Computed values

Task: estimate the GGA-PBEsol result for Ga₃PAs₂ (Imm2, orthorhombic).
Answer: m_e* 0.05 m_0

Q: What does SevenNet-l3i5 (machine-learned potential) give for B2 TiRu (Pm3̄m, cubic) (+3% [001] uniaxial strain) (remark: without LO-TO splitting)?
A: The maximum zone-center phonon frequency (no LO-TO splitting) is 149 1/cm.

Q: What does GGA-PBE give for CsGeClI₂ (Pmmm, orthorhombic)?
A: The crystal density is 4.200 g/cc, the nearest-neighbor distance averaged over all atoms is 3.084 Å, the unit cell dimension a is 4.500 Å, the cell length b is 5.253 Å, the unit-cell edge length c is 8.274 Å and the average distance from the Ge site to its 2 nearest neighbors is 2.627 Å.

Task: estimate the revTPSS result for ZrNb₃Mo₂C₃ (P3m1, trigonal).
Answer: density of electronic states g(E) within roughly 0.2 eV on either side of the Fermi level 0.494 states/eV per atom

Task: estimate the GGA-PBEsol result for Ge (P6₃/mmc, hexagonal).
Answer: density of electronic states g(E) within roughly 0.2 eV on either side of the Fermi level 0.454 states/eV per atom

Task: estimate the PET-OMat-S (machine-learned potential) result for NiCuSe₂S₂ (P2/m, monoclinic).
Answer: volume 17.6 A^3/atom

Task: estimate the GGA-PBEsol result for Pt₄GeSi₃ (Pm, monoclinic) (-2.4% [100] uniaxial strain).
Answer: density of electronic states g(E) within roughly 0.2 eV on either side of the Fermi level 0.233 states/eV per atom, strain energy 5.264 meV atom⁻¹ and σ_uniaxial (tensile > 0) -4.645 GPa

Q: What does r²SCAN give for Hf2ZrO6 (Immm) (remark: doubtful: it includes the strain energy of another functional's geometry)?
A: The formation energy from the elements is -3.71 eV per atom.

Q: What does GGA-PBEsol give for CoAl (R3̄m, rhombohedral) (ferromagnetic configuration)?
A: The magnetic moment per atom is 0.35 Bohr magnetons per atom.

Experimentally, unstrained SiC (6H, P63mc) has an electron mass of 0.61 m_e.
Q: What does PBEsol+D3(BJ) give for 6H-SiC (P63mc) (+0.5% biaxial strain in the (0001) plane)?
A: The m_e* is 0.47 m_0.

Task: estimate the GGA-PBEsol result for Sn (Imma, orthorhombic) (-4.5% (001) biaxial strain) (remark: doubtful).
Answer: strain energy 46.67 meV atom⁻¹

Task: estimate the DFT-LDA result for cubic SrTaO₃ (remark: doubtful).
Answer: density of electronic states g(E) within roughly 0.2 eV on either side of the Fermi level 0.216 states/eV per atom

Q: What does DFT-LDA give for Hf₂ZrTi₂N₅ (R3m, rhombohedral) (-1.5% (0001) biaxial strain)?
A: The density of electronic states g(E) within roughly 0.2 eV on either side of the Fermi level is 0.334 states/eV per atom, the strain energy is 7.717 meV atom⁻¹ and the mean in-plane normal stress in the tension-positive convention is -8.030 GPa.

Q: What does r²SCAN give for B2 WMo (Pm3̄m, cubic) (+1.5% (001) biaxial strain)?
A: The density of electronic states g(E) within roughly 0.2 eV on either side of the Fermi level is 0.484 states/eV per atom, the strain energy is 12.51 meV atom⁻¹ and the mean in-plane normal stress in the tension-positive convention is 8.451 GPa.

Measurements on MoN (P63mc) find a volume of 10.01 Å³/atom (diffraction).
Task: estimate the DFT-LDA result for WC-type MoN (P-6m2).
Answer: volume 9.8 A^3/atom

Task: estimate the MACE-MPA-0 (machine-learned potential) result for TaNbV2O10 (Pm).
Answer: volume 13.6 A^3/atom